DFT results

Within r²SCANh, triclinic PbMg15Ta8N24 in P1 is found to have a bandgap calculated with spin–orbit coupling (SOC) of 2.61 eV, a ρ of 6.06 g/cc and an energy above the lowest-energy combination of other phases of 103 meV/atom.
Within DFT-r2SCAN, orthorhombic V3GaN in Cmcm (spin-unpolarized) is found to have a volume of 11.8 Å³ per atom.
LiNbO3-type FeScO3 was studied in DFT-r2SCAN, where its bulk modulus B0 equals 191 GPa.
Within DFT-r2SCAN, hexagonal Sc2Fe3Ir in P63/mmc is found to have a formation energy from the elements of -0.44 eV atom⁻¹.
rhombohedral Y4Ti3SnO14 in R-3m was studied in G0W0 from r²SCAN (with r²SCAN's spin-orbit coupling added), where its theoretical direct bandgap Eg,dir (G0W0 with SOC) equals 5.10 eV and its theoretical G₀W₀+SOC gap difference Eg(direct) − Eg(fundamental) equals 0.00 eV.
orthorhombic UCoGe (101) in Pnma was studied in DFT-r2SCAN, where its work function equals 3.14 eV.
monoclinic Ag2In2Se3S in C2 was studied in an optimally tuned hybrid (PBE-based, with a spin-orbit correction), where its excess of the minimum direct energy gap over Eg as predicted by the optimally tuned hybrid equals 0.00 eV.
monoclinic Mg2HgTe3 in Cc was studied in DFT-HSE06, where its theoretical Eg^dir equals 2.08 eV and its bandgap calculated with spin–orbit coupling (SOC) equals 1.80 eV.
Within DD-RSH-CAM with spin-orbit coupling, orthorhombic La2MgO4 in Cmce is found to have a theoretical bandgap difference (lowest direct − fundamental, DD-RSH-CAM) of 0.00 eV.
ε-vanadyl phosphate in Cc was studied in DFT-r2SCAN, where its volume equals 11.7 Å³ per atom. Measurements on VO(PO4) (Pnma) find a volume of 11.87 Å³/atom (diffraction).
L12 MnPd3 (111) in Pm-3m was studied in DFT-r2SCAN, where its work function equals 4.74 eV.
Within DFT-r2SCAN, monoclinic La2GaN in C2/m (spin-unpolarized) is found to have a formation energy from the elements of -1.03 eV atom⁻¹.
rhombohedral Y18Cu6SnSi5S42 (11-20) in R3 was studied in DFT-r2SCAN, where its E_surf equals 0.67 J m-2.
Within DFT-r2SCAN, orthorhombic Ba5Al6O14 (101) in Cmc21 is found to have an E_surf of 0.93 J m-2.
Within DD-r²SCANH with spin-orbit coupling, orthorhombic copper gallium oxide in Pna21 is found to have a minimum direct energy gap less the fundamental gap with the dielectric-dependent hybrid DD-r²SCANH of 0.12 eV.
Within a search for surface states (r²SCAN), tetragonal Al2GeTe in I-42d (remark: may differ on a face or cut of like energy) is found to have a theoretical extension of empty surface states into the gap from the conduction band edge of 0.49 eV, a theoretical in-gap extent of occupied surface states above the bulk VBM of 0.01 eV and a theoretical portion of the bandgap spanned by surface states of 0.49 eV.